La4AgPdNi6As8 [I-42m] | DFT-r2SCAN (remark: doubtful: the average over energy may be far from the value at the Fermi level itself, and can even change the other way) | average DOS within approximately ±0.4 eV of the Fermi level: 0.450 states/eV per atom
palladium nickel germanide PdNiGe2 [P21/m], Ga_Ge defect (8-fold site), with 12.5% gallium | DFT-HSE06 | average DOS within approximately ±0.4 eV of the Fermi level: 0.235 states/eV per atom
Ti4Nb3 [I4/mmm] | DFT-PBEsol | mean atomic volume: 16.9 Å3/atom
ScAlGe [P4/nmm], Hf substituting for Sc, 1 in 8 | DFT (LDA) | average DOS within approximately ±0.4 eV of the Fermi level: 0.477 states/eV per atom
strontium aluminum silicide Sr3Al2Si2 [C2/m], Cd_Al defect, on 1 of 10 sublattice sites | r2SCAN+SOC (remark: doubtful: it includes the strain energy of another functional's geometry) | substitution energy: 0.24 eV
Al2B2P3Sb [R3m] | DFT-PBEsol (remark: doubtful) | relative permittivity εr (electronic contribution, averaged over directions): 10.24 | directionally averaged long-wavelength refractive index: 3.200
(11-20)-oriented HfNbCN surface [P3m1], film thickness 6.2 Å | DFT-HSE06 | workfunction: 3.92 eV
intermetallic Sc4FeCo3 [I4/mmm], Ga_Co defect (site 1 of 2), on 1 of 12 sublattice sites | DFT-r2SCAN | lattice parameter a: 4.401 Å | lattice parameter c: 12.47 Å | mean dopant-site bond length (CN = 8): 2.758 Å | change in average atomic volume: 1.720 %
Ga3AlP3Sb [P3m1], Ni substituting for Ga (site 2 of 6), 1 in 18 | DFT-r2SCAN | maximum local spin moment: 0.578 Bohr magnetons
MgAuSe2O6 [P-1], neutral O interstitial, 30-atom cell, from the pure elements | DFT-PBEsol (remark: doubtful: it relaxed to a cell whose proportions differ from the given one's by over 8%) | ΔEf: -0.36 eV
intermetallic ZrCo5 [F-43m], Au_Co defect (16-fold site), on 1 of 20 sublattice sites | revTPSS (remark: doubtful: it includes the strain energy of another functional's geometry) | substitution energy: -0.47 eV
intermetallic Zr3Rh2PdIn3 [P-62m] | DFT-PBEsol | average DOS within approximately ±0.4 eV of the Fermi level: 0.524 states/eV per atom | frequency of the highest optical mode at Γ in the computed cell: 214.4 cm^-1
Hf3TaRu2 [P4/mmm], neutral Ru-on-Ta antisite, 24-atom cell | DFT-r2SCAN | average DOS within approximately ±0.4 eV of the Fermi level: 0.588 states/eV per atom
In4N2PAs [P1] | DFT (LDA) | average DOS within approximately ±0.4 eV of the Fermi level: 0.142 states/eV per atom
(110)-oriented intermetallic TiV2Mo surface [Fm-3m], film thickness 4.3 Å | DFT-r2SCAN | workfunction: 4.30 eV
ordered BaZr0.5Ti0.5O3 [Fm-3m], neutral Zr_Ti defect, cell size N_atoms = 40 | DFT-HSE06 | computed widest band gap in the vicinity of the Fermi level: 3.967 eV | computed energy of the lowest unoccupied state relative to the highest occupied state: 3.967 eV [observed: undoped BaZr0.5Ti0.5O3 (alloy, Pm-3m): band gap 3.3 eV (diffuse reflectance)]